First-principles data

| compound | space group | system | experimental value | theory | remark | calculated band gap [eV] |
|---|---|---|---|---|---|---|
| B19 MoIr | Pmma | +2% biaxial strain parallel to (001), zero out-of-plane strain | unstrained MoIr (Pmma): band gap = 0 eV (a metal, no gap) | HSE06 | - | 0.00 |
| Co4GaAl3 | Pmmm | - | - | HSE06 | - | 0.00 |
| YLiSTe | R-3m | - | - | HSE06 | - | 2.83 |
| Cu2CaSnSe3S | Cm | - | - | LDA | - | 0.36 |
| MgCdSSe | R3m | -0.75% (0001) biaxial strain | - | HSE06 | - | 2.31 |
| zinc-blende GaSb | F-43m | +2% biaxial strain parallel to (001), zero out-of-plane strain | unstrained GaSb (cubic, F-43m): band gap = 0.72 eV (300 K) | r²SCAN+D4 | doubtful: the gap is so narrow that the bands may be crossed or inverted | 0.11 |
| RhBiSe | P213 | on the lattice of RhSbSe | - | HSE06 | - | 0.76 |
| Ga3BN2P2 | P-4m2 | - | - | vdW-DF-C09 | - | 0.27 |
| ordered Mg0.5Zn0.5Se | P3m1 | -2% [0001] uniaxial strain | - | HLE17 | - | 2.56 |
| rock-salt ZnO | Fm-3m | +1.5% biaxial strain in the (110) plane | unstrained ZnO (P63mc): band gap = 3.34 eV | HSE06 | - | 2.35 |
| Ga5P4Sb | R3m | at 1.5 GPa | - | HISS+SOC | - | 0.66 |
| Ga3AlBAs5 | Imm2 | - | - | TASK | - | 1.18 |
| Mg2PtPd | Cmmm | - | - | r2SCAN | - | 0.00 |
| RuPSe | P2_1/c | +2.25% (001) biaxial strain | - | HSE06 | - | 1.12 |
| Ca2PdO4 | Cmmm | - | - | WC | - | 1.12 |
| MgSiO3 | R32 | at a pressure of 6 GPa | MgSiO3 (enstatite, Pbca) at ambient pressure: band gap = 8.8 eV (300 K, normal-incidence specular reflectance) | HSE06 | - | 7.52 |
| K2CaGeO4 | I-4 | - | - | DD-r²SCANH | - | 7.22 |
| NbCrN | P4/nmm | +2% [001] uniaxial strain | - | HSE06 | - | 0.00 |
| Y2Lu2O | P4/mmm | - | - | HSE06 | - | 0.00 |
| Li2SnO3 | Cmmm | -1.2% [100] uniaxial strain | - | DSH | - | 5.92 |
| Rh2CuAl | P4/mmm | - | - | r²SCAN+SOC | - | 0.00 |
| ordered Ge2.5Si0.5N4 | F-43m | - | - | HSE06 | - | 3.29 |
| spinel CdIn2O4 | - | +2% (110) biaxial strain | - | LDA (VWN) | - | 0.77 |
| LuAlO3 | P21/m | - | - | r²SCANh | - | 5.57 |
| La4AlPt3Ge4 | C2 | - | - | HSE06 | - | 0.00 |
| RbAg2RhF6 | R-3 | +1.6% (11-20) biaxial strain | - | HSE06 | - | 3.62 |
| K3Sc3Se2STe3 | Cm | +0.8% [100] uniaxial strain | - | r²SCAN+SOC | - | 0.95 |
| W2Ta2S7Se | P3m1 | - | - | HSE06+D3(BJ) | - | 0.00 |
| ZnS | R3m | +1.5% (0001) biaxial strain | unstrained ZnS (phase not stated): band gap = 3.6 eV (bulk) | HSE06 | - | 3.17 |
| Zr3GeO8 | Pmmm | - | - | SOGGA11-X | - | 5.19 |
| KHBr2 | P6_3/mmc | - | - | HSE06 | - | 5.68 |
| delafossite AgAlO2 | R-3m | +0.5% (0001) biaxial strain | unstrained AgAlO2 (3-layer polytype, R-3m): band gap = 3.2 eV (powder, diffuse reflectance) | DD-RSH-CAM | - | 3.42 |